Simulation summary

Task: estimate the SG4 result for CuMoTi6 (space group Pmmm).
Answer: D(E) averaged from about 0.4 eV below to about 0.4 eV above EF 1.369 states/eV per atom

Q: What does DFT (PBEsol) give for Rb4HfS4 (space group I-42m)?
A: The atomic volume is 44 Å³ per atom.

Q: What does HSE06+BSE give for LaO7Si2Y (space group C2/c) (C2 order with 33% unlike pairs)?
A: The refractive index n at 589 nm with electron-hole interaction is 1.817.

Task: estimate the OFR2 result for AlGa3NSb3 (space group R3m).
Answer: D(E) averaged from about 0.2 eV below to about 0.2 eV above EF 0.157 states/eV per atom

Q: What does r2SCAN meta-GGA give for CdPb2Se4Zn (space group Pm) (at 1 GPa)?
A: The atomic volume is 30 Å³ per atom.

Task: estimate the r2SCAN meta-GGA result for As2CaCo2 (space group I4/mmm).
Answer: ΔEf -0.6 eV per atom

Task: estimate the PET-OMat-S (machine-learned potential) result for Al2CoCuNi (space group P3m1) (at 6 GPa).
Answer: atomic volume 13 Å³ per atom

Q: What does HSE06 hybrid DFT give for Ag3CuS2 (space group I41/a)?
A: The calculated band-gap energy is 2.0 eV.
As measured, Ag3CuS2 (room-temperature tetragonal, I41/amd) has a band gap of 1.05 eV (powder, 300 K, diffuse reflectance).

Task: estimate the vdW-DF-cx result for Cu2Pd5Sb (space group I4/mmm) (remark: doubtful: it includes the strain energy of another functional's geometry).
Answer: ΔEf -0.3 eV per atom

Task: estimate the r2SCAN+rVV10 result for B4N2PSb (space group Cm).
Answer: d_avg (B site to first-shell neighbours) 1.508 Å

Task: estimate the DFT (PBEsol) result for AlNi4Zr5 (space group P4/m) (+1.6% uniaxial strain along [110], other dimensions held).
Answer: D(E) averaged from about 0.2 eV below to about 0.2 eV above EF 0.709 states/eV per atom, E_strained − E_unstrained 2.422 meV/atom and applied uniaxial stress (σ > 0 for tension) 3.275 GPa

Task: estimate the DFT (PBEsol) result for AlPd2 (space group C2/m).
Answer: K0 180 GPa

Q: What does rev-vdW-DF2 give for arsenic telluride (As2Te3) (space group C2/m) (remark: doubtful: it relaxed to a cell whose proportions differ from the given one's by over 8%)?
A: The K0 is 35 GPa.
As measured, As2Te3 (R-3m) has a bulk modulus of 37 GPa (295 K, synchrotron powder XRD in a diamond anvil cell).

Task: estimate the BEEF-vdW result for MnPtRh2 (space group P4/mmm) (at 2.5 GPa).
Answer: magnetization M 0.9 Bohr magnetons per atom

Q: What does Stillinger-Weber (force field) give for Cd3Se3Te2Zn2 (space group Cm) (-2.25% uniaxial strain along [100])?
A: The atomic volume is 28 Å³ per atom.

Task: estimate the r2SCAN+D3(BJ) result for NS2 (space group P42nm) (at 8 GPa).
Answer: atomic volume 15 Å³ per atom

Task: estimate the MACE-MPA-0 (machine-learned potential) result for O10P2Sr2U (space group C2/m).
Answer: ΔEf -3.0 eV per atom

Task: estimate the TASK result for C10H8I2N2Ni (space group C2/c) (on the lattice of C10H8I2N2Pt) (remark: doubtful).
Answer: hole conductivity effective mass (directional harmonic mean) 7.318 mₑ

Task: estimate the DFT (PBEsol) result for F6HgPb (space group R-3).
Answer: atomic volume 17 Å³ per atom

Task: estimate the r2SCAN meta-GGA result for Ag2Al5Cu (space group Cmmm) (-2.25% biaxial strain in the (010) plane).
Answer: distance from aluminum to the furthest atom in its first coordination sphere 2.878 Å and strain perpendicular to the (010) plane 1.571 %

Task: estimate the r2SCAN-L result for Ba3Ga4Si2 (space group C2/m).
Answer: D(E) averaged from about 0.2 eV below to about 0.2 eV above EF 0.438 states/eV per atom

Task: estimate the HSE06 hybrid DFT result for Ca2NiGa3Al4 (space group P-4m2) (remark: without LO-TO splitting).
Answer: highest phonon wavenumber at q = 0 (without LO–TO splitting) 345 cm-1

Task: estimate the r2SCAN meta-GGA result for Cu4Ge2HgS2Se6Zn (space group Cm).
Answer: minimum distance from Zn to its nearest neighbors 2.402 Å and distance from zinc to the furthest atom in its first coordination sphere 2.514 Å

Task: estimate the DFT (PBEsol) result for FeNiPt2 (space group P2/m).
Answer: ΔEf -0.1 eV per atom